crystal; space group; case; theory; remark; result; experimental value
cubic Ag₃PO₄; -; -; HSEsol; -; theoretical minimum direct band gap 1.817 eV; -
trigonal W₃MoS₆Se₂; P3m1, trigonal; +3% uniaxial strain along [11-20]; optB88-vdW; -; "mh* (harmonic average over directions) 0.754 m_e; strain energy 10.14 meV/atom; uniaxial stress (+ tensile, − compressive) 5.521 GPa"; -
hexagonal HfN; P6₃mc, hexagonal; -; DFT (PBE); -; "near-Fermi-level density of states (DOS, window half-width ≈ 0.2 eV) 0.733 states/eV per atom; average Fermi velocity 3.679 10⁵ m/s; energy relative to the P63/mmc phase 417.9 meV/atom"; -
rhombohedral Pb₂SnTiO₆; R3m, rhombohedral; +1% biaxial strain in the (0001) plane; hybrid DFT (HSE06); -; theoretical bandgap energy 3.95 eV; -
zinc-blende AlP; -; -; DFT (PBEsol); without LO-TO splitting; ω_max(Γ) 436 cm-1; zone-centre TO phonon = 54.6 meV (300 K)
tetragonal SnSiO₄; I4₁md, tetragonal; -; DFT (LDA); -; B0 235 GPa; -
LiC; Immm; +3% uniaxial strain along [001]; PBE+D3(BJ); -; atomic volume 11.4 Å^3/atom; unstrained LiC (Immm): volume = 11.99 Å³/atom (diffraction)
orthorhombic LiTaO₃; Cmcm, orthorhombic; -; DFT (PBE); -; energy relative to the R3c phase 148.0 meV/atom; -